Task: estimate the BEEF-vdW result for orthorhombic Fe3Al5 (space group Cmmm) (remark: doubtful).
Answer: magnetization M 0.14 Bohr magnetons per atom

Q: What does MACE-MPA-0 (machine-learned potential) give for B2 NiMn (+1% (001) biaxial strain)?
A: The mean atomic volume is 12.7 Å³ per atom.
Experiment gives unstrained NiMn (Pm-3m) a volume of 13.23 Å³/atom (diffraction).